{"compound": "Sm2O5C", "space_group": "Cmcm, orthorhombic", "method": "HSE06", "remark": "4f levels left out", "computed minimum vertical gap between the valence and conduction bands [eV]": 5.80}
{"compound": "Li13InNb14O28", "space_group": "P-3", "method": "r²SCAN", "calculated density [g/cc]": 5.82, "decomposition energy ΔEd (compound minus competing phases) [meV atom⁻¹]": 78, "E_coh [eV atom⁻¹]": 5.93}
{"compound": "FeK8Sb7S16", "space_group": "C2, monoclinic", "method": "r²SCAN+rVV10", "modulus of elasticity in shear [GPa]": 9, "tensile modulus [GPa]": 24}
{"compound": "Sr4Cu3Sb4S12", "space_group": "P1", "system": "(001) surface", "method": "r²SCAN+rVV10", "surface energy [J/m²]": 0.62}
{"compound": "YFe4B", "space_group": "P6/mmm", "method": "r²SCAN", "modulus of elasticity in shear [GPa]": 88, "tensile modulus [GPa]": 221}
{"compound": "PbTi4C3", "space_group": "P6_3/mmc, hexagonal", "system": "pH: 7", "method": "a Pourbaix diagram (r²SCAN, with tabulated energies of ions and oxides)", "Pourbaix decomposition energy at pH 7 and 1.23 V [eV atom⁻¹]": 5.71, "dissolved plus gaseous atom fraction on an O- and H-free basis (pH = 7, E = 1.23 V) [%]": 38, "volume of oxygen-bearing solid decomposition products relative to the original volume at 1.23 V and pH 7": 1.6}
{"compound": "Li6Bi8O24", "space_group": "P-1, triclinic", "method": "r²SCAN+rVV10", "enthalpy of formation [eV atom⁻¹]": -1.16}
{"compound": "ZnSeO3", "space_group": "Pbca", "system": "(100) surface", "method": "r²SCAN", "surface energy [J/m²]": 0.33}
{"compound": "bunsenite (NiO)", "method": "r²SCAN+rVV10", "enthalpy of formation [eV atom⁻¹]": -1.21, "observed": "formation enthalpy = -240 kJ/mol, or -1.24 eV/atom (cubic, 298 K)"}
{"compound": "SrNdGaO4", "space_group": "P4/nmm", "method": "r²SCAN", "remark": "4f moments left out", "net magnetization [μB/atom]": 0.00}
{"compound": "Ca3GeSe2S2", "space_group": "R-3m, rhombohedral", "method": "r²SCAN+rVV10", "modulus of elasticity in shear [GPa]": 41, "tensile modulus [GPa]": 101}
{"compound": "Zr26Ba3Na6N39", "space_group": "R3, rhombohedral", "method": "r²SCAN", "modulus of elasticity in shear [GPa]": 35, "tensile modulus [GPa]": 97}
{"compound": "RbCsC2O4", "space_group": "Pmc2_1, orthorhombic", "system": "(110) surface plane", "method": "r²SCAN+rVV10", "ionization potential (IP) [eV]": 4.96}
{"compound": "Ta3In2Ba6TlO18", "space_group": "I4/m, tetragonal", "method": "r²SCAN", "net magnetization [μB/atom]": 0.00}
{"compound": "AuPt7Sb16", "space_group": "P-1, triclinic", "method": "r²SCAN+rVV10", "net magnetization [μB/atom]": 0.00}
{"compound": "Zr3Sc6CsTe12", "space_group": "P-62m, hexagonal", "method": "r²SCAN+rVV10", "net magnetization [μB/atom]": 0.00}
{"compound": "CaNaSbTe3", "space_group": "Cm, monoclinic", "method": "r²SCAN+rVV10", "enthalpy of formation [eV atom⁻¹]": -0.97}
{"compound": "InPtPdNa2", "space_group": "Cc, monoclinic", "method": "r²SCAN+rVV10", "average volume per atom [Å³ per atom]": 21.6}
{"compound": "In2RhMg", "space_group": "Cmcm, orthorhombic", "system": "(041) surface plane", "method": "r²SCAN", "WF [eV]": 3.25}
{"compound": "SrO2", "space_group": "I4/mcm", "method": "HSE06", "computed minimum vertical gap between the valence and conduction bands [eV]": 4.85}
{"compound": "TaCrSrBaO6", "space_group": "F-43m, cubic", "method": "r²SCAN+rVV10", "area-averaged γ of the equilibrium crystal shape (ECS) [J/m²]": 1.69, "ECS flatness": 1, "elongation of the Wulff polyhedron": 1, "ECS sphericity": 0.96, "formation energy at a particle size of 5 nm [eV atom⁻¹]": -3.039}
{"compound": "BeMg3Te4", "space_group": "Pmn2_1, orthorhombic", "method": "r²SCAN", "ion-clamped dielectric constant (r²SCAN)": 5.42}
{"compound": "ordered In0.5Ga0.5N", "space_group": "Pna2_1, orthorhombic", "method": "HSE06", "computed bandgap energy [eV]": 1.76, "observed": "In0.5Ga0.5N (alloy, wurtzite, P63mc): band gap = 1.75 eV (film, 295 K, optical absorption)"}
{"compound": "Sn3Ni4Zr4Sb", "space_group": "P-43m, cubic", "method": "r²SCAN+rVV10", "average volume per atom [Å³ per atom]": 18.8}